DFT results

Formula, Space group, System, Theory, Remark, Result, expt.
tetragonal Hf3AgGa2, P4/mmm, -, r2SCAN meta-GGA, -, lowest optical phonon at the zone centre (negative if imaginary) 65.65 cm⁻¹, -
trigonal La3Mg2Ga, P-3m1, at the lattice parameters of La3In2Ga, GGA-PBEsol, -, theoretical band gap 0.00 eV, -
triclinic CuAl2SeTe3, P1, -, r2SCAN meta-GGA, -, formation energy -0.47 eV/atom, -
monoclinic CdHg2MnS4, Cm, -, HSE06 hybrid DFT, not the ground state, mean distance from the Mn site to its 4 nearest neighbours 2.457 Å, -
monoclinic InAl7N5As3, Pm, -, HSE06 hybrid DFT, -, volume 14.9 Å³/atom, -
orthorhombic MoP2, Cmc21, -, GGA-PBEsol, -, volume 14.4 Å³/atom, -
trigonal SrMgZn2Ge2, P-3m1, (0001) in-plane biaxial strain of -0.8%, HSE06 hybrid DFT, -, volume 20.9 Å³/atom, -
monoclinic SiO2, P21/c, "(001) plane strained biaxially by -2.4%, remaining dimensions unchanged", rev-vdW-DF2, -, theoretical smallest direct gap 5.599 eV, "unstrained SiO2 (P42/mnm): optical gap 8.75 eV (single crystal, 290 K, optical absorption threshold)"